DFT-r2SCAN predicts that S3SnSr (Pnma) has a mean atomic volume of 23.0 Å³ per atom.

DFT-PBE gives Si2Zr (Cmcm) a mean atomic volume of 16.8 Å³ per atom. Experimentally, it has a volume of 16.79 Å³/atom (diffraction).

DFT-PBE gives S_As in AsMgNa (P4/nmm) (1 in 8) a substitutional energy of -0.17 eV.

DFT (LDA) predicts that Ge_Al in a sheet of AlN (1 in 16) has a lattice parameter a of 3.102 Å, a thickness between the outermost atoms of 0.000 Å, an average distance from the impurity site to the 3 nearest atoms of 1.787 Å and an areal strain based on area per atom of 0.280 %.